Calculated properties

In2CN (P4/mmm) | PET-MAD-S 1.6 (machine-learned potential) (remark: without LO-TO splitting) | highest optical phonon frequency at Γ 477 cm^-1
C15 ZrV2 (Fd-3m), +2.4% biaxial strain in the (001) plane | r2SCAN meta-GGA (remark: without LO-TO splitting) | highest optical phonon frequency at Γ 222 cm^-1
wurtzite AlN | DFT-LDA (remark: without LO-TO splitting) | highest optical phonon frequency at Γ 730 cm^-1; vs measured: AlN (F-43m): highest zone-centre phonon 646 cm⁻¹ (film, infrared spectroscopic ellipsometry)
CaCl2-type CaBr2 (Pnnm), -1% uniaxial strain along [010] | GGA-PBEsol (remark: without LO-TO splitting) | highest optical phonon frequency at Γ 213 cm^-1
rhombohedral Sn3GeSi (R3m) | PET-OMat-S (machine-learned potential) (remark: without LO-TO splitting) | highest optical phonon frequency at Γ 350 cm^-1
rhombohedral CSi3O8 (R3m) | MACE-MPA-0 (machine-learned potential) (remark: without LO-TO splitting) | highest optical phonon frequency at Γ 1327 cm^-1
B1 LuTe | r2SCAN meta-GGA (remark: without LO-TO splitting) | highest optical phonon frequency at Γ 145 cm^-1
Ta2MnFe (P4/mmm) | MACE-MPA-0 (machine-learned potential) (remark: without LO-TO splitting) | highest optical phonon frequency at Γ 255 cm^-1